Calculated properties

Ni1 Pt3 W2 (Pmma, no. 51) / DFT-r2SCAN / elastic shear modulus 138 GPa / Young's modulus E 360 GPa
F1 La1 Te1 (P63/mmc, no. 194) / DFT-HSE06 / calculated lowest direct bandgap 1.62 eV / calculated band gap with SOC 1.32 eV
C1 F1 Na3 O3 (R-3c, no. 167) / DFT-HSE06 / calculated lowest direct bandgap 6.54 eV
Ge1 O8 Ti3 (P4122, no. 91) / DFT-r2SCAN / net magnetization 0.00 μB/atom
Mg2 Sc2 Te5 (P63/mmc, no. 194) / r²SCAN+rVV10 / volumetric mass density 5.07 g/cc / E_compound − E_competing phases 35 meV/atom / crystal binding energy relative to isolated atoms 3.95 eV/atom
germanium(IV) oxide (GeO2) (I4/m, no. 87) / DFT-r2SCAN / bulk elastic modulus 206 GPa; vs measured: GeO2 (amorphous): bulk modulus = 23.9 GPa
Ni1 Sn2 (Fm-3m, no. 225), (331) face, no spin / DFT-r2SCAN / surface energy per unit area 0.74 J/m²
calcium dihydride (CaH2) (Fm-3m, no. 225) / DFT-HSE06 / calculated lowest direct bandgap 4.17 eV
N4 Sc5 Zr1 (P-3m1, no. 164), (10-14) face / r²SCAN+rVV10 / E_vac − E_F 2.86 eV
Ba1 P6 Zr5 (P-3m1, no. 164), (10-12) face / DFT-r2SCAN / surface energy per unit area 1.09 J/m²
Bi1 Nb5 O15 (P-1, no. 2) / DFT-HSE06 / calculated band gap 2.91 eV
lithium metahafnate (Li2HfO3) (C2/c, no. 15) / DFT-HSE06 / calculated lowest direct bandgap 6.14 eV / volumetric mass density 6.65 g/cc / E_compound − E_competing phases 5 meV/atom; vs measured: Li2HfO3 (Cc): density = 6.54 g/cm³ (directly measured, not X-ray density)
LaMn2Ni3 (Cmmm), (041) surface / DFT-r2SCAN / E_vac − E_F 3.47 eV
Ba3 Bi1 Li3 Lu2 O9 (C2221, no. 20) / DFT-r2SCAN / net magnetization 0.00 μB/atom
O7 Sn2 Ta2 (C2/c, no. 15) / r²SCAN+rVV10 / elastic shear modulus 58 GPa / Young's modulus E 147 GPa
Ca3 La2 Ni7 (R3m, no. 160) / r²SCAN+rVV10 / E_f -0.16 eV/atom
Ca3 O7 Sn2 (Amm2, no. 38) / DFT-HSE06 / calculated lowest direct bandgap 4.00 eV / calculated band gap with SOC 3.99 eV
KSc18B30Sb6 (P-31m) / DFT-r2SCAN / net magnetization 0.00 μB/atom
Cu2 La2 Ni1 (Cmcm, no. 63), (010) face / RPBE (remark: on (010), next to Cu and La) / dissociation barrier of adsorbed N2 (RPBE) 1.18 eV / dissociative adsorption barrier of gas-phase N2 (RPBE) 0.58 eV / E_ads(dissociated N2, adjacent fragments, RPBE) -1.00 eV / E_TS for N2 dissociation in RPBE 0.58 eV
Zr2GeSeS4 (P3m1) / DFT-HSE06 / calculated band gap 0.98 eV
CaRh2Zn3 (P6/mmm), neutral Ca vacancy, Ca-rich / DFT-PBEsol / defect formation enthalpy ΔH_f 3.55 eV
Cl5 Cs4 Cu1 (Pm, no. 6) / DFT-r2SCAN / volume per atom 35.2 Å³/atom
N5 Sc3 Ti3 (C2/m, no. 12) / DFT-r2SCAN / net magnetization 0.00 μB/atom
tantalum monoboride (TaB) (Pnma, no. 62) / DFT-r2SCAN / volume per atom 11.2 Å³/atom; vs measured: TaB (Cmcm): volume = 11.21 Å³/atom (diffraction)
germanium monoarsenide (GeAs) (C2/m, no. 12) / DFT-r2SCAN / E_f -0.05 eV/atom
Sc5 Se4 Te4 (P1, no. 1), (110) face / r²SCAN+rVV10 / surface energy per unit area 0.52 J/m²
Cs2Pd3Se4 (Fmmm) / r²SCANh / E_f -0.93 eV/atom
Ge2 O6 Ti1 (Pbcn, no. 60), neutral oxygen vacancy (V_O), O-rich / DFT-r2SCAN / defect formation enthalpy ΔH_f 4.74 eV
Ga1 Ir1 (C2/m, no. 12) / DFT-r2SCAN / volumetric mass density 15.55 g/cc / E_compound − E_competing phases -8 meV/atom / crystal binding energy relative to isolated atoms 5.42 eV/atom / DOS at E_F 0.22 per eV per atom
diarsenic pentaselenide (As2Se5) (Fdd2, no. 43) / r²SCAN+rVV10 / E_f -0.04 eV/atom
P3 Si1 W1 (P-3m1, no. 164) / DFT-r2SCAN / elastic shear modulus 32 GPa / Young's modulus E 78 GPa
Al1 Ca1 Ge1 La1 N4 (P21, no. 4) / DFT-HSE06 / calculated band gap 4.07 eV